Calculated properties

Calculations on HILi6S2 (C2) (-3% (001) biaxial strain) with DFT-PBEsol yield a V/N of 18 Å³ per atom. As measured, CoCrP (Pnma) has a = 5.765, b = 3.552, c = 6.682 Å (cell quoted from ICSD 622489, on the paper's own axes). With DFT-PBEsol, we obtain for CoCrP (Pnma) a mass density of 7.309 g cm⁻³, a mean nearest-neighbor separation of 2.227 angstrom, a unit-cell edge length a of 5.629 angstrom, a b of 3.481 angstrom, a c-axis length of 6.582 angstrom and a ⟨d⟩ from the Cr site to its 13 NNs of 2.599 angstrom. With SevenNet-0 (machine-learned potential), we obtain for C3Si2Zr (P3m1) (remark: without LO-TO splitting) a top zone-centre optical mode of 848 cm^-1. With DFT-PBEsol, we obtain for cubic HfO3Pb (Pm-3m) (remark: doubtful: it includes the strain energy of another functional's geometry) an E_f of -2.5 eV/atom.